compound, space group, system, method, result, experiment
Hf2CO, P-3m1, -, r2SCAN meta-GGA, bulk modulus K 220 GPa, -
PtAl3, P-6m2, -, PET-OMAD-S (machine-learned potential), elastic stiffness coefficient c44 35.35 GPa; VRH Poisson's ratio 0.386; polycrystalline longitudinal elastic wave velocity v_l 4.364 km s⁻¹; transverse sound velocity v_t of the polycrystalline aggregate 1.884 km s⁻¹; elastic Debye temperature θ_D 253.8 K, -
zinc-blende boron nitride, -, -, DFT (PBE), mean atomic volume 6.0 Å3/atom, volume 5.91 Å³/atom (diffraction)
PbMg2N2, P-3m1, -, DFT (PBEsol), ρ 6.539 g cm⁻³; average nearest-neighbor distance ⟨d_NN⟩ 2.255 Å; unit-cell parameter a 3.590 Å; lattice constant c 6.458 Å; average distance from the Pb site to its 6 nearest neighbors 2.814 Å, -
TaVC2, P-6m2, on the lattice of TaNbC2, r2SCAN meta-GGA, average nearest-neighbor distance ⟨d_NN⟩ 2.134 Å; average distance from the V site to its 5 nearest neighbors 2.166 Å, -
ScGaAlN3, I4mm, +3% shear strain between [110] and [001], DFT (PBEsol), average nearest-neighbor distance ⟨d_NN⟩ 2.029 Å; min. Sc–1NN distance 2.157 Å; longest Sc–neighbour distance in the first coordination sphere 2.193 Å, -
MgZnO2, P4/mmm, "+2.4% biaxial strain in the (001) plane, other dimensions held", MS2, direction-averaged hole mass m_h (harmonic mean) 0.751 m₀; strain energy E_s 11.91 meV per atom; average of the two in-plane principal stresses (tension taken as positive) 7.566 GPa, -
rutile hafnia, -, -, PET-OMAD-S (machine-learned potential), mean atomic volume 12.4 Å3/atom, HfO2 (P21/c): volume 11.53 Å³/atom (diffraction)